First-principles data

compound & space group & system & theory & remark & result & measured \\
\hline
orthorhombic CeBaO₃ & Pnma & - & r²SCAN & - & hole mass along the a-axis 1.5 m₀; hole effective mass along c 2.1 m₀; hole effective mass along the b axis 2.6 m₀ & - \\
orthorhombic ZnCoSr & Imma & - & r²SCAN & - & Co quadrupolar coupling constant CQ (absolute value) 29.9 MHz; highest zero-field quadrupole resonance frequency of the Co nuclei 5.96 MHz; EFG tensor eigenvalue Vzz for Zn -6.60 ×10²¹ V/m²; EFG asymmetry parameter η at the Zn site 0.33; Zn quadrupolar coupling constant CQ (absolute value) 19.5 MHz; highest zero-field quadrupole resonance frequency of the Zn nuclei 5.72 MHz & - \\
MgOs3B4 & Cmcm & - & r²SCAN & - & average volume per atom 10 Å³ per atom & volume 10.53 Å³/atom (diffraction) \\
monoclinic FeP₄O₁₂ & C2/c & - & r²SCAN+U & - & average volume per atom 13 Å³ per atom & - \\
triclinic C₂H₉N₄O₅P & P1̄ & - & HSE & - & computed band-gap energy 6.4 eV & - \\
Ca5Al6O14 & Cmc21 & - & r²SCAN & - & r2SCAN band gap without spin-orbit coupling 4.99 eV & - \\
tetragonal Cu₂GdO₄ & I4₁/a & - & r²SCAN & - & C11 244 GPa; C12 108 GPa; C13 121 GPa; C33 396 GPa; C44 65.8 GPa; C66 51.5 GPa & - \\
hexagonal Ru₆Ta₇B₈ & P6/m & - & r²SCAN & - & plasma frequency 2.38 eV; square root of the mean-square Fermi velocity 2.35 ×10⁵ m/s; bulk resistivity × electron mean free path 24.4 ×10⁻¹⁶ Ω m²; lowest free-carrier plasma energy 1.66 eV; largest principal plasma frequency 3.40 eV; figure of merit ρλ along the optimal transport axis 13.6 ×10⁻¹⁶ Ω m² & - \\
monoclinic K₂Br₃F₆ & C2/c & - & r²SCAN & - & E_form -1.6 eV per atom & - \\
trigonal Bi₂Pt & P31m & - & r²SCAN+rVV10 & - & G 21.5 GPa; Young's modulus of elasticity 57.0 GPa; Poisson's coefficient ν 0.33; crystal density 13 g cm⁻³; bulk modulus of elasticity 52.0 GPa; AU 1.2 & Bi2Pt (pyrite, Pa-3): density 13.526 g/cm³ (298 K) \\
orthorhombic C₇H₇BrOS & P2₁2₁2₁ & - & r²SCAN + spin-orbit coupling & - & valence-band spin splitting Δv 4 meV; magnitude of the conduction-band spin splitting 0.00 meV & - \\
BaAuAl2 & R-3m & - & r²SCAN & - & Al quadrupolar coupling constant CQ (absolute value) 6.61 MHz; highest zero-field quadrupole resonance frequency of the Al nuclei 1.98 MHz & - \\
monoclinic Pa₂CeK₃Te₆ & C2/m & - & r²SCAN+rVV10 & - & magnetic moment on the cerium atom 1.21 μ_B; magnetic moment on the protactinium atom 1.49 μ_B & - \\
hexagonal InIrZr & P6̄2m & Mössbauer signal from 193Ir nuclei & r²SCAN & - & mean IS (vs. metallic Ir) 0.44 mm/s & - \\
monoclinic Np₂LiF₈ & C2/m & - & r²SCAN & - & magnetic polarization J 0.50 T; spin polarization of the density of states at the Fermi level 100 % & - \\
trigonal Fe₃Mn₂V₄ & P3̄m1 & - & r²SCAN & - & plasma frequency 3.19 eV; square root of the mean-square Fermi velocity 3.31 ×10⁵ m/s; bulk resistivity × electron mean free path 17.6 ×10⁻¹⁶ Ω m²; lowest free-carrier plasma energy 2.65 eV; largest principal plasma frequency 3.43 eV; figure of merit ρλ along the optimal transport axis 16.0 ×10⁻¹⁶ Ω m² & - \\
PdPt5Ga2 & Pbam & - & r²SCAN & - & interband ε2 at 3 eV 17; interband ε2 at 5 eV 6.4 & - \\
tetragonal ScBaSi & P4/nmm & - & r²SCAN & - & EFG tensor eigenvalue Vzz for Ba 2.22 ×10²¹ V/m²; EFG asymmetry parameter η at the Ba site 0.00; Ba quadrupolar coupling constant CQ (absolute value) 12.7 MHz; highest zero-field quadrupole resonance frequency of the Ba nuclei 6.33 MHz; EFG tensor eigenvalue Vzz for Sc 4.25 ×10²¹ V/m²; EFG asymmetry parameter η at the Sc site 0.00 & - \\
CaIrGe3 & I4mm & - & r²SCAN & metallic, and in good metals electrons carry most of the heat & Wiedemann–Franz electronic thermal conductivity at 300 K 23 W/(m K); B/G 2.59; longitudinal sound velocity 4.41 km s⁻¹; transverse sound velocity 2.23 km s⁻¹; Debye sound velocity vD 2.50 km s⁻¹; θD 276 K; minimum phonon thermal conductivity 0.68 W/(m K) & - \\
rhombohedral TlNaCsSb & R3m & - & r²SCAN+rVV10 & - & energy separation between the two highest valence bands 0.46 eV & - \\
SrRuZnGa2 & P4/mmm & - & r²SCAN & - & avg. Bader charge (Sr) 1.41 e; avg. Bader charge (Ru) -1.13 e; avg. Bader charge (Zn) -0.09 e; avg. Bader charge (Ga) -0.09 e & - \\
orthorhombic Sc₆Ba₅O₁₄ & Cmc2₁ & - & HSE & - & computed minimum direct energy gap 5.06 eV; computed electronic band gap Eg with SOC included 5.05 eV & - \\
hexagonal Zn₃Ag₂Ba & P6/mmm & - & r²SCAN & - & average QTAIM atomic volume of Ba 26.3 Å3; average QTAIM atomic volume of Ag 21.4 Å3; average QTAIM atomic volume of Zn 19.0 Å3 & - \\
monoclinic CdPbAg₂F₆ & P2₁/c & - & r²SCAN & - & average volume per atom 16 Å³ per atom & - \\
orthorhombic In₂BaO₄ & Pnma & - & r²SCAN & - & average volume per atom 14 Å³ per atom & In2BaO4 (P21/c): volume 14.68 Å³/atom (diffraction) \\
rhombohedral NbZr₃Y₃N₈ & R3̄m & - & HSE & - & computed band-gap energy 0.0 eV & - \\
tetragonal FeWV & P4/nmm & - & r²SCAN & - & interband ε2 at 3 eV 25; interband ε2 at 5 eV 13 & - \\
TlCeAgS3 & Cmcm & - & r²SCAN+rVV10 & - & shortest Ag–S distance 2.47 Å; shortest Ce–S distance 2.74 Å; shortest Tl–S distance 3.12 Å & - \\
Ba2Sc2Sn2O & I4/mmm & - & r²SCAN & - & wavelength of the reflectance dip 620 nm; reflectance at the dip 35 % & - \\
tetragonal AlPt₆Pd & P4/mmm & - & r²SCAN & - & ρλ product along the least favorable axis 8.24 ×10⁻¹⁶ Ω m² & - \\
Y2ScZn2 & Immm & - & r²SCAN & - & CIELAB lightness L* 75; CIE 1976 a* coordinate 2; b* 5; C* value in CIELAB color space 5 & - \\
orthorhombic Ga₃Cu₂Mg₃ & Cmcm & - & r²SCAN & - & CIELAB lightness L* 85; CIE 1976 a* coordinate 3; b* -1; C* value in CIELAB color space 3 & - \\